Simulation summary

- Ba₂PtPdGa₆ [R-3m]: r2SCAN meta-GGA density of states within about 0.4 eV of the Fermi level 0.261 states/eV per atom
- Ba₂MgAg₇ [P-4m2], neutral Mg on the Ba site, 30-atom cell: optB88-vdW density of states within about 0.4 eV of the Fermi level 0.385 states/eV per atom
- Ti2MnPt2PdAl2 [P-4m2], neutral Pt-on-Pd antisite, 32-atom cell: HSE06 hybrid DFT density of states within about 0.4 eV of the Fermi level 0.341 states/eV per atom
- Ge₇C [Pm], Ga-for-Ge substitution (site 3 of 7), 1 in 28: SOGGA density of states within about 0.4 eV of the Fermi level 0.136 states/eV per atom
- SrRuO3 [I4/mcm]: r2SCAN meta-GGA density of states within about 0.4 eV of the Fermi level 0.296 states/eV per atom, spin polarisation near the Fermi level -78.62 %, largest spin moment on one atom 1.122 μB [measured: SrRuO3 (Pnma): ordered moment 1.4 μB (for Ru, neutron powder diffraction)]
- Y₂CuAs₂ [P6₃/mmc], Lu-for-Y substitution, 1 in 12: r²SCAN+SOC density of states within about 0.4 eV of the Fermi level 0.300 states/eV per atom
- Y₈BTe₄Se₃ [R-3m], S-for-Te substitution (site 1 of 2), 1 in 8: HSE06 hybrid DFT density of states within about 0.4 eV of the Fermi level 0.293 states/eV per atom
- La₂PtAl [R3m], Sn-for-Al substitution, 1 in 8: HSE06 hybrid DFT density of states within about 0.4 eV of the Fermi level 0.650 states/eV per atom
- ZrIr2Pt [P4/mmm], neutral Ir vacancy, 32-atom cell: r²SCAN+rVV10+SOC density of states within about 0.4 eV of the Fermi level 0.553 states/eV per atom
- YRhAl5 [P4/mmm], neutral Al vacancy (12-fold site), 56-atom cell: r²SCAN+rVV10+SOC density of states within about 0.4 eV of the Fermi level 0.271 states/eV per atom
- 1T-NbS₂, Pt-for-Nb substitution, 1 in 9: HISS density of states within about 0.4 eV of the Fermi level 0.327 states/eV per atom
- HfTa₂V₃C₆ [P4mm], neutral vacant Ta site (site 1 of 2), 48-atom cell: DFT (PBEsol) density of states within about 0.4 eV of the Fermi level 0.403 states/eV per atom
- WTiMo₂Se₈ [Pmm2], neutral vacant Se site (next to 2 Mo and 1 Ti), 24-atom cell: r²SCAN+rVV10 density of states within about 0.4 eV of the Fermi level 0.228 states/eV per atom
- LaNi6Si4 [P-6m2], neutral Si vacancy (9-fold site), 33-atom cell: HSE06 hybrid DFT density of states within about 0.4 eV of the Fermi level 0.407 states/eV per atom
- FeAgCuO₄ [C2/c], Pb-for-Ag substitution, 1 in 4: optB86b-vdW density of states within about 0.4 eV of the Fermi level 0.525 states/eV per atom, spin polarisation near the Fermi level -37.85 %, net spin moment of the cell 6.801 μB, largest spin moment on one atom 1.748 μB
- TiTaGe [I4/mmm], Zr substituting for Ta, 1 in 10: r²SCAN-L density of states within about 0.4 eV of the Fermi level 0.666 states/eV per atom